Calculated properties

VPt₂Pd (space group P4/mmm), neutral vanadium on the Pd site, 32-atom cell, μi = μi(pure element)
functional: DFT-PBEsol
energy of formation: -0.45 eV

AgSn (100) (space group I4/m), 15.9 Å thick
functional: GAM
D(E) averaged from about 0.2 eV below to about 0.2 eV above EF: 0.428 states/eV per atom

NiS₆F₂ (space group C2/m), two-dimensional structure, 1-layer-thick film
functional: r²SCAN+rVV10
remark: not the ground state
E_vac − E_VBM: 5.87 eV

MnAu₃ (space group I4/mmm)
functional: PET-OMat-S (machine-learned potential)
remark: without LO-TO splitting
highest-frequency Γ mode without LO–TO splitting: 156 cm-1

Nb₅Se₄ (110) (space group I4/m), 20.9 Å thick
functional: DFT-PBEsol
work function: 3.70 eV

WMnNi₂ (100) (space group I4/mmm), 3.5 Å thick
functional: DFT-PBEsol
surface energy γ: 2.96 J/m2

AuInSb (space group P3m1), (11-20) surface, 12.2 Å film
functional: HSEsol
D(E) averaged from about 0.2 eV below to about 0.2 eV above EF: 0.384 states/eV per atom

Na2CdSTe (space group P3m1), (11-20) surface, 11.4 Å film
functional: MS-PBEl
calculated VBM–CBM gap: 2.03 eV

wurtzite ZnSe (space group P63mc), Mo substituting for Zn, 1 in 18
functional: MACE-MPA-0 (machine-learned potential)
substitution energy: 3.17 eV

Pb₄GeSe₅ (100) (space group I4), 9.5 Å thick
functional: SOGGA
calculated lowest direct band-gap energy E_dir: 1.081 eV
experimental value: bulk Pb4GeSe5 (alloy, Fm-3m): band gap 0.35 eV (300 K)

Ca₂NiAgC (space group P4/mmm), neutral C on the Ni site, cell size N_atoms = 30
functional: DFT-HSE06
D(E) averaged from about 0.4 eV below to about 0.4 eV above EF: 0.307 states/eV per atom

Zr4IrGa (space group I422), neutral B interstitial, 24-atom cell, from the pure elements
functional: DFT-r2SCAN
energy of formation: 0.31 eV

Hf3Ge2 (space group P4/mbm), Mg substituting for Ge, 1 in 12
functional: vdW-DF-cx
remark: doubtful: it includes the strain energy of another functional's geometry
substitution energy: 2.87 eV

Ba₂BiNbO₆ (space group R3), neutral Nb on the Ba site (site 1 of 2), cell size N_atoms = 30
functional: SCAN+rVV10
calculated HOMO-LUMO gap: 0.000 eV

Mn₁₃Fe₃ (space group Amm2), Ni-on-Fe substitution (next to 2 Fe and 10 Mn), 1 out of 6
functional: DFT-r2SCAN
remark: doubtful
D(E) averaged from about 0.4 eV below to about 0.4 eV above EF: 0.738 states/eV per atom
spin polarization around the Fermi energy: -17.59 %
total spin moment per cell: 27.7 μ_B
largest single-site spin moment (m_max): 3.928 μ_B

Nb₄Co₄Ga₂SbAs (space group I4̄)
functional: DFT-HSE06
formation energy: -0.37 eV atom⁻¹

Cd2HgZn3Se6 (space group P3m1), neutral Zn interstitial, 36-atom cell, from the pure elements
functional: MACE-MPA-0 (machine-learned potential)
energy of formation: 1.66 eV

KHgTlTe (110) (space group F4̄3m), 5.7 Å thick
functional: PET-MAD-S 1.6 (machine-learned potential)
remark: doubtful: the cells may differ in a second way, such as a distortion that only some of them made, so their differences needn't come from the stated change
surface energy γ: 0.16 J/m2

Zr5RuCo4 (space group P4/mmm)
functional: HSEsol
total magnetic moment per atom: 0.42 Bohr magnetons per atom

osbornite (TiN), Lu-on-Ti substitution, 1 out of 16
functional: SevenNet-0 (machine-learned potential)
substitution energy: 0.26 eV

HfTaGe (space group I4/mmm)
functional: MACE-MPA-0 (machine-learned potential)
bulk modulus K: 162 GPa

Fe₄Co₃PtNi₂ (space group Amm2)
functional: DFT-PBEsol
formation energy: -0.03 eV atom⁻¹

FeC₆N₆H₈O₂ (space group C2/m), S-on-O substitution, 1 out of 4
functional: DFT (LDA)
total spin moment per cell: 8 μ_B
largest single-site spin moment (m_max): 3.476 μ_B

LaYAl2 (space group Fm-3m)
functional: OFR2
D(E) averaged from about 0.4 eV below to about 0.4 eV above EF: 0.450 states/eV per atom

CaFAt (space group P4/nmm), sheet, 1 layer
functional: r²SCAN+D3(BJ)
formation energy: -3.03 eV atom⁻¹

orthorhombic TlO₄Cl
functional: HISS
calculated VBM–CBM gap: 6.89 eV

TiNi₅ (space group F4̄3m)
functional: DFT-r2SCAN
D(E) averaged from about 0.4 eV below to about 0.4 eV above EF: 1.186 states/eV per atom
Hill shear modulus: 107.1 GPa
E_Hill: 275.4 GPa
elastic stiffness constant C11: 340.5 GPa
elastic stiffness constant C12: 151.2 GPa
elastic stiffness constant C44: 116.3 GPa

BaMgAg (space group I4/mmm), (100) surface, 7.1 Å film
functional: DFT (LDA)
remark: doubtful: it includes the strain energy of another functional's geometry
surface energy γ: 0.66 J/m2

GaAl2B2P5 (space group Imm2)
functional: TM
remark: doubtful: it includes the strain energy of another functional's geometry
formation energy: -0.28 eV atom⁻¹

TiMo₂Se₂Te₄ (space group P3m1), Sb-on-Te substitution (site 2 of 4), 1 out of 16
functional: SCAN+rVV10
remark: doubtful: the moment doesn't fit the electron count, so bands are partly filled on this k-mesh
total spin moment per cell: 1.125 μ_B
largest single-site spin moment (m_max): 0.161 μ_B

RuB (112̄0) (space group P6̄m2), 8.5 Å thick
functional: optPBE-vdW
D(E) averaged from about 0.2 eV below to about 0.2 eV above EF: 0.523 states/eV per atom

SrLaBiZrO6 (space group R3)
functional: DFT-r2SCAN
elastic stiffness constant C11: 187.5 GPa
elastic stiffness constant C12: 108.3 GPa
elastic stiffness constant C13: 47.31 GPa
elastic stiffness constant C33: 88.75 GPa
elastic stiffness constant C44: 34.75 GPa
ΔE_mix vs. R3 SrBi₂ZrO₆ and R3 SrLa₂ZrO₆: -9.548 meV/atom